First-principles data

Ti3AlC (space group Pm-3m) by PBE → density of states within about 0.2 eV of the Fermi level 0.608 states/eV per atom
tetragonal yttrium dicarbide, at 3 GPa by PBE → volume 13.6 Å³ per atom [experiment: YC2 (I4/mmm) at ambient pressure: volume = 13.95 Å³/atom (diffraction)]
Ta2Mo3 intermetallic (space group R-3m, #166) by EAM (force field) → volume 16.5 Å³ per atom
RbLaS2 (rubidium lanthanum sulfide) (space group R-3m, #166) by PBEsol → hole mass (harmonic mean over directions) 0.753 m_e, shear modulus (Hill average) 23.09 GPa, Young's modulus (Hill average) 58.26 GPa, elastic constant C11 80.20 GPa, elastic constant C12 25.23 GPa
WTiN (tungsten titanium nitride) (space group R3m, #160) by r2SCAN → formation energy -0.78 eV per atom
HfTaVC2 (hafnium tantalum vanadium carbide) (space group R3m, #160) by PBEsol → density of states within about 0.2 eV of the Fermi level 0.401 states/eV per atom, Drude plasma energy (mean over directions) 2.648 eV, Drude plasma energy (in the basal plane) 2.670 eV, Drude plasma energy (along c) 2.606 eV, resistivity times mean free path, ρλ (mean over directions) 20.23 10⁻¹⁶ Ω m², resistivity times mean free path, ρλ (in the basal plane) 19.41 10⁻¹⁶ Ω m²
Sc2GaN3 (scandium gallium nitride) (space group I4/mmm, #139) by PBEsol → calculated smallest direct gap 0.395 eV
Ge2Si (space group I41/amd), +3% biaxial strain in the (001) plane by Tersoff (force field) → volume 22.5 Å³ per atom